We ran PBEsol on Ag2InGaO4 (P-6m2) (remark: doubtful) and found that its κL along the c axis at 300 K is 14.93 W/m-K. When tetragonal TaNi2 (#139) is calculated with r2SCAN, the volume is 13 Å^3/atom. In the lab, TaNi2 (I4/mmm) shows a volume of 13.11 Å³/atom (diffraction). When tetragonal Li2MgCdSb2 (#115) is calculated with r2SCAN, the hole effective mass (harmonic mean over directions) is 0.212 m_0. When AgAuSn (I4mm) is calculated with AM05, the heat of formation is -0.1 eV per atom. We ran SevenNet-0 (machine-learned potential) on hexagonal ZrZn2 (#189) and found that its volume is 17 Å^3/atom. As measured, ZrZn2 (Fd-3m) has a volume of 16.86 Å³/atom (diffraction). We ran PBEsol on stannite Cu2HgSiTe4 and found that its heat of formation is -0.1 eV per atom. We ran PET-MAD-S 1.6 (machine-learned potential) on rhombohedral Na2LiAg3C6 (#155) (+0.75% uniaxial strain parallel to [11-20]) and found that its volume is 20 Å^3/atom. When tetragonal Rh5Ni (#123) (-2% uniaxial strain parallel to [001]) is calculated with PBEsol+DMFT, the maximum long-time d-shell magnetic moment in the paramagnetic phase is 0.215 μB, the largest unscreened (instantaneous) d-shell local moment is 1.325 μB and the quasi-particle mass in units of the bare band mass is 1.340. When trigonal HfSn3SSe7 (#156) ((0001) plane strained biaxially by -2.4%) is calculated with r²SCAN+D3(BJ) (remark: without LO-TO splitting), the highest optical phonon frequency at Γ is 337 cm-1. When tetragonal Ru3Co2Al5 (#123) is calculated with mBEEF, the volume is 12 Å^3/atom. We ran RS-DDH+SOC on monoclinic CaBiS2Br (#12) ((010) plane strained biaxially by +3%) and found that its calculated band gap is 2.6 eV. We ran MACE-MPA-0+D3(BJ) (machine-learned potential) on orthorhombic YSeI (#59) ((001) plane strained biaxially by -3%) and found that its ΔE vs. the undeformed cell is 14.41 meV/atom and its avg. in-plane stress (+ = tension) is -2.261 GPa. We ran TM on orthorhombic MgRuO4 (#30) and found that its volume is 11 Å^3/atom. We ran SevenNet-0 (machine-learned potential) on orthorhombic TiMoRuPt (#40) (remark: without LO-TO splitting) and found that its highest optical phonon frequency at Γ is 269 cm-1. When orthorhombic lithium metatantalate (LiTaO3) (#65) is calculated with HSE06, the mass per unit volume is 6.123 g/cm3, the average nearest-neighbor distance is 1.962 angstrom, the lattice parameter along the a axis is 5.641 angstrom, the unit cell dimension b is 11.59 angstrom, the c is 3.912 angstrom and the ⟨d⟩ from the Li site to its 12 NNs is 2.781 angstrom. As measured, LiTaO3 (R3c) has a density of 7.454 g/cm³. We ran PBEsol on TaNb2V2N5 (P3m1) and found that its DOS within ~0.2 eV of EF is 0.150 states/eV per atom, its polycrystalline shear modulus in the Voigt-Reuss-Hill approximation is 239.4 GPa, its VRH-averaged elastic modulus E is 582.7 GPa, its elastic tensor component C11 is 617.6 GPa, its elastic tensor component C12 is 207.8 GPa and its elastic tensor component C13 is 151.0 GPa. We ran PBEsol on Ag2PbSTe2 (Cmc21) (remark: without LO-TO splitting) and found that its highest optical phonon frequency at Γ is 243 cm-1. When ceria (ceric oxide) (#225) ((001) plane strained biaxially by -1.6%) is calculated with optB88-vdW, the volume is 14 Å^3/atom. In experiments on unstrained CeO2 (Fm-3m), the volume is 13.19 Å³/atom (295 K, diffraction). We ran DD-r²SCANH on cubic antiperovskite Mg3NSb (pressure: 5 GPa) and found that its calculated band gap is 1.7 eV. In experiments on Mg3NSb (Pm-3m), the smallest direct gap is 1.3 eV (film, 295 K, optical absorption onset). We ran HISS on monoclinic Be2ZnSe3 (#9) and found that its calculated band gap is 3.9 eV. When orthorhombic In4AuAs5 (#44) is calculated with HSE06, the volume is 28 Å^3/atom. When cubic CoMo (#221) is calculated with r2SCAN (remark: not the ground state; without LO-TO splitting), the highest optical phonon frequency at Γ is 230 cm-1. We ran vdW-DF-cx on rhombohedral TiVO3 (#161) (remark: not the ground state; doubtful: it includes the strain energy of another functional's geometry) and found that its ΔE_mix vs. R-3c V2O3 and R-3c Ti2O3 is 2.436 meV/atom. When orthorhombic LaHfC (#59) is calculated with r2SCAN (remark: doubtful), the bulk resistivity at room temperature is 67 uOhm cm.